Crystal	Space group	Theory	Atomic volume [A^3/atom]	experiment
Ir4BaGe6	No. 121	SevenNet-0 (machine-learned potential)	19.2	-
Al7Ag3	No. 12	EAM (force field)	16.6	-
Cu4Au	No. 139	PET-OMat-S (machine-learned potential)	13.1	-
ordered Cs0.25K0.25Rb0.5CaAs	No. 107	DFT-PBEsol	34.2	-
SnHf5Sb2	No. 140	DFT-PBEsol	21.0	-
potassium auride	No. 221	DFT-PBEsol	29.1	-
ordered In0.6Ga0.4P0.4Sb0.6	No. 160	DFT-r2SCAN	28.9	-
ScTeSe	No. 63	DFT-PBEsol	25.5	-
tetragonal AgCsCl2	-	PET-OMAD-S (machine-learned potential)	29.9	AgCsCl2 (Cmcm): volume 29.84 Å³/atom (diffraction)
NiPt2Ti3Ge3	No. 44	MACE-MPA-0 (machine-learned potential)	17.2	-
bismuthinite (Bi2S3)	Pnma	HSE06+D3	25.1	volume 25.36 Å³/atom (diffraction)
SrCa3Cd4P6	Cm	PET-OMAD-S (machine-learned potential)	22.0	-
ordered Sr0.5Ca0.5MgCoGa2	No. 123	DFT-PBEsol	19.8	-
PbNiF6	No. 148	DFT-r2SCAN	13.4	volume 13.71 Å³/atom (diffraction)
ordered Ga0.25Al0.75As0.25P0.25Sb0.5	No. 8	DFT (LDA)	24.5	-
RuNb2	No. 139	DFT-r2SCAN	16.5	-